Simulation summary

crystal	space group	system	theory	remark	mean atomic volume [Å³ per atom]	measured
tetragonal Co₂GaTa	I4/mmm, #139	-	r²SCAN	-	12.9	Co2GaTa (Fm-3m): volume 12.99 Å³/atom (diffraction)
tetragonal ordered Zr₂Sn₀.₂₅Ge₀.₇₅	I4mm, #107	-	PET-OMat-S (machine-learned potential)	-	21.0	-
MoCd4	Im-3m	-	r²SCAN	-	27.5	-
trigonal TiHf₃Se₅Te₃	P3m1, #156	under 4 GPa pressure	r²SCAN+rVV10	-	24.0	-
tetragonal dirubidium manganese tetrafluoride	I4/mmm, #139	-	LDA	-	16.4	-
NbRh2Al3	P4/mmm	+2% biaxial strain in the (001) plane	r²SCAN+rVV10	-	14.6	-
trigonal Ga₂NbZr₃N₂	P3m1, #156	-	r²SCAN	-	15.6	-
hexagonal CdBaCO₃F₂	P6₃/m, #176	-	r²SCAN	-	13.4	-
orthorhombic Ir₂LaB₂	Fddd, #70	-	SevenNet-l3i5 (machine-learned potential)	-	15.5	-
CrB-type nickel monoboride	-	-	LDA	-	7.6	volume 8.02 Å³/atom (diffraction)
orthorhombic MoYO₃	Pnma, #62	uniaxial strain ∥ [001]: +1.2%	GGA-PBEsol	not the ground state; doubtful	11.6	-
monoclinic RhCuNb₂	C2/m, #12	-	r²SCAN	-	15.2	-